Calculated properties

Calculations on KAgF6 (space group R-3m) with HSE06 yield a cell length a of 7.725 Å, a c-axis length of 7.342 Å, a calculated density of 3.426 g cm⁻³, an average distance from each atom to its closest neighbor of 2.014 Å and a separation of the closest pair of atoms of 1.880 Å.
With r2SCAN, we obtain for Ti2GeN (space group R-3m) a cell length a of 3.034 Å and a c-axis length of 19.49 Å.
Calculations on VSe2 (space group P-6m2) with rVV10 yield a cell length a of 3.385 Å and a c-axis length of 25.23 Å.
Calculations on cobalt replacing niobium in anti-NiAs-type niobium nitride (1 of 24 replaced) with r2SCAN yield a cell length a of 2.968 Å, a c-axis length of 5.558 Å, a ⟨d_NN⟩ (dopant site, 6-fold coordination) of 2.222 Å and a change in average atomic volume of -0.528 %.
With PBEsol, we obtain for Ga substituting for Zn (4-fold site) in LaZn3In (space group C2/m) (1 in 18) a cell length a of 6.163 Å, a unit-cell parameter b of 10.75 Å, a c-axis length of 6.156 Å, a ⟨d_NN⟩ (dopant site, 4-fold coordination) of 2.564 Å and a change in average atomic volume of 0.060 %.
Calculations on ScPd2Ga (space group Fm-3m) with r2SCAN yield a cell length a of 6.337 Å, a calculated density of 8.550 g cm⁻³, an average distance from each atom to its closest neighbor of 2.744 Å and a separation of the closest pair of atoms of 2.744 Å. Experiment gives it a = 6.346 Å (diffraction).
With r2SCAN, we obtain for N substituting for C (next to 6 Nb) in TiNbCAs (space group P-3m1) (1 in 8) a cell length a of 3.278 Å, a c-axis length of 11.86 Å, a ⟨d_NN⟩ (dopant site, 6-fold coordination) of 2.217 Å and a change in average atomic volume of -0.208 %.
With r2SCAN+rVV10, we obtain for Ti2SnPtS8 (space group P3m1) a cell length a of 3.518 Å and a c-axis length of 22.74 Å.